At the DFT (r2SCAN) level, PdPtMg2 (#225) (+1% uniaxial strain along [111]) shows a lattice parameter a of 6.295 Å, a mass per unit volume of 9.322 g/cm3, a mean nearest-neighbour distance of 2.718 Å, a smallest first-neighbour distance of platinum of 2.719 Å, a maximum first-shell Pt–neighbour separation r_max of 2.748 Å and a mean lateral strain ε_lat of -0.237 %. At the DFT (r2SCAN) level, Ge2N2O (#36) shows a me* of 0.32 mₑ. According to SevenNet-0 (machine-learned potential), Pb5SiC2 (#156) (+1.5% biaxial strain in the (0001) plane, other dimensions held) has a strain energy of 2.666 meV/atom and a mean biaxial stress (tension positive) of 1.169 GPa. At the DFT (r2SCAN) level, Zn5Y (#191) (on the lattice of YNi5) shows an electronic density of states near the Fermi level (within about 0.2 eV) of 0.260 states/eV per atom. At the PET-MAD-S 1.6 (machine-learned potential) level, GeSiC2 (#156) (P3m1 order with 38% unlike pairs) shows an energy measured from that of the P3m1 ordering with an unlike-pair fraction of 25% of -1.363 meV/atom. According to GFN1-xTB (tight binding), Al6As5Sb (P3m1) (-0.5% biaxial strain in the (0001) plane) has a strain energy of 0.459 meV/atom and a mean biaxial stress (tension positive) of -0.656 GPa. At the BLYP level, FeCoPtRh (Pmmm) shows an electronic density of states near the Fermi level (within about 0.2 eV) of 1.171 states/eV per atom, a Fermi velocity averaged over the Fermi surface of 2.965 10⁵ m/s, a degree of spin polarisation around EF of -1.92 % and a highest spin magnetic moment among all atomic sites of 2.802 μB. According to DFT (LDA), w-BN (+3% uniaxial strain along [0001]) has a mean lateral strain ε_lat of -0.151 %. According to DFT-PBE, GaInScN3 (#156) (-2.4% biaxial strain in the (10-10) plane) (remark: doubtful) has a me* of 0.18 mₑ. At the DFT-PBE level, Co3Mn3Ge2 (#38) shows an electronic density of states near the Fermi level (within about 0.2 eV) of 1.122 states/eV per atom, a degree of spin polarisation around EF of -15.19 % and a highest spin magnetic moment among all atomic sites of 1.957 μB. Experimentally, Sc2O3 (Ia-3) has a volume of 11.96 Å³/atom (diffraction). At the DFT (LDA) level, A-type Sc2O3 shows a volume per atom of 10.5 Å^3/atom. In the lab, Ta2O5 (Amm2) shows a band gap of 4.0 eV (powder, diffuse reflectance). According to HSE06@PBE, Ta2O5 (#139) has a calculated Eg^dir of 3.499 eV.